Calculated properties

Ti₂Ir₂CoCuAl₂ (P-4m2, tetragonal), FM configuration
functional: r²SCAN
density of states within about 0.4 eV of the Fermi level: 0.468 states/eV per atom
spin polarisation near the Fermi level: 33.38 %
largest spin moment on one atom: 1.465 μB

CaPt₄O₈ (R-3m, rhombohedral)
functional: GGA-PBEsol
density of states within about 0.4 eV of the Fermi level: 0.669 states/eV per atom

VMoCu₁₄ (Imm2, orthorhombic)
functional: r²SCAN+rVV10
density of states within about 0.4 eV of the Fermi level: 0.534 states/eV per atom
spin polarisation near the Fermi level: 9.74 %
largest spin moment on one atom: 2.009 μB

NbAuGa (P-6m2, hexagonal)
functional: GGA-PBEsol
density of states within about 0.4 eV of the Fermi level: 0.624 states/eV per atom
shear modulus (Hill average): 72.49 GPa
Young's modulus (Hill average): 191.5 GPa
elastic constant C11: 284.0 GPa
elastic constant C12: 164.9 GPa
elastic constant C13: 117.4 GPa

LaMnGe (Pmmn), spins up-up-down-down
functional: AM05
density of states within about 0.4 eV of the Fermi level: 0.977 states/eV per atom
largest spin moment on one atom: 2.407 μB
energy relative to the parallel start: -30.02 meV per Mn atom
measured: LaMnGe (P4/nmm): ordered moment = 3.58 μB (for Mn, 2 K, neutron powder diffraction)

LaFeSe₃ (Pnma, orthorhombic), spins antiparallel between neighbouring (010) planes
functional: r²SCAN
density of states within about 0.4 eV of the Fermi level: 0.448 states/eV per atom
largest spin moment on one atom: 3.614 μB
energy relative to the ferromagnetic start: -48.50 meV per Fe atom

TiMoCo₈Al₂ (P3m1, trigonal)
functional: DFT-LDA
density of states within about 0.4 eV of the Fermi level: 1.332 states/eV per atom
spin polarisation near the Fermi level: -4.49 %
largest spin moment on one atom: 0.501 μB

Ta3MoN2 (P3m1)
functional: r²SCAN
density of states within about 0.4 eV of the Fermi level: 0.505 states/eV per atom

Ti₂FeIr₂PdZnGa (I2₁2₁2₁, orthorhombic), +2.4% strain along [100], no Poisson relaxation
functional: r²SCAN
density of states within about 0.4 eV of the Fermi level: 0.458 states/eV per atom
spin polarisation near the Fermi level: -9.80 %
largest spin moment on one atom: 1.682 μB

BaSrPdAg₃Ga₄ (I2₁2₁2₁, orthorhombic), +4.5% strain along [001], no Poisson relaxation
functional: GGA-PBEsol
density of states within about 0.4 eV of the Fermi level: 0.542 states/eV per atom
energy relative to the unstrained cell: 10.73 meV/atom
uniaxial stress, positive in tension: 3.455 GPa

Mo₂Ru₇Co₃ (Pm, monoclinic), sheared by +6.75% between the [100] and [010] axes
functional: r²SCAN+rVV10
density of states within about 0.4 eV of the Fermi level: 0.897 states/eV per atom
spin polarisation near the Fermi level: -9.18 %
largest spin moment on one atom: 1.641 μB

Pd₄CoNiIn₆ (I4/mmm, tetragonal)
functional: HSE
density of states within about 0.4 eV of the Fermi level: 0.237 states/eV per atom
spin polarisation near the Fermi level: -3.37 %
largest spin moment on one atom: 1.912 μB

MnSn2TaO8 (Imm2)
functional: r²SCAN
density of states within about 0.4 eV of the Fermi level: 0.116 states/eV per atom
spin polarisation near the Fermi level: 99.98 %
largest spin moment on one atom: 3.766 μB
energy relative to the Cmmm order: -2.650 meV/atom

Cu₂HgSnS₄ (Aem2, orthorhombic)
functional: r²SCAN
density of states within about 0.4 eV of the Fermi level: 0.188 states/eV per atom
energy relative to the I-42m order: 67.79 meV/atom

Sr₃Cr₂O₈ (R-3m, rhombohedral), -0.75% [0001] uniaxial strain
functional: r²SCAN
density of states within about 0.4 eV of the Fermi level: 0.381 states/eV per atom
spin polarisation near the Fermi level: 100 %
largest spin moment on one atom: 1.002 μB
energy relative to the unstrained cell: 0.441 meV/atom
uniaxial stress, positive in tension: -1.241 GPa

Pd₉SnPb₂ (P-3m1, trigonal)
functional: r²SCAN
density of states within about 0.4 eV of the Fermi level: 0.450 states/eV per atom

Zr₄Pt₄SiGe₃ (Pm, monoclinic)
functional: GGA-PBEsol
density of states within about 0.4 eV of the Fermi level: 0.282 states/eV per atom
shear modulus (Hill average): 96.03 GPa
Young's modulus (Hill average): 246.5 GPa
Poisson's ratio (Hill average): 0.283
longitudinal speed of sound in a polycrystal: 5.236 km/s
transverse speed of sound in a polycrystal: 2.878 km/s

KTi₂PbO₆ (C2/c, monoclinic)
functional: GGA-PBEsol
density of states within about 0.4 eV of the Fermi level: 0.203 states/eV per atom

TaSn₃S₂Se₆ (P3m1, trigonal), 1.5 GPa
functional: mBEEF
density of states within about 0.4 eV of the Fermi level: 0.188 states/eV per atom

MgPd4O8 (R-3m)
functional: DFT-LDA
density of states within about 0.4 eV of the Fermi level: 0.611 states/eV per atom

Ni₂Se₃S (C2/m, monoclinic), C2/m site ordering, fraction of unlike pairs = 42%
functional: r²SCAN+D3(BJ)
density of states within about 0.4 eV of the Fermi level: 0.450 states/eV per atom

PuB₁₂ (plutonium dodecaboride) (Fm-3m, cubic)
functional: HSE12s
density of states within about 0.4 eV of the Fermi level: 0.109 states/eV per atom
spin polarisation near the Fermi level: 21.15 %
largest spin moment on one atom: 4.239 μB

Sr₄MgZn₃ (P4/mmm, tetragonal)
functional: AM05
density of states within about 0.4 eV of the Fermi level: 0.711 states/eV per atom

YMnFeSi2 (F222), F222 order
functional: optPBE-vdW
density of states within about 0.4 eV of the Fermi level: 0.751 states/eV per atom
spin polarisation near the Fermi level: -34.53 %
largest spin moment on one atom: 1.884 μB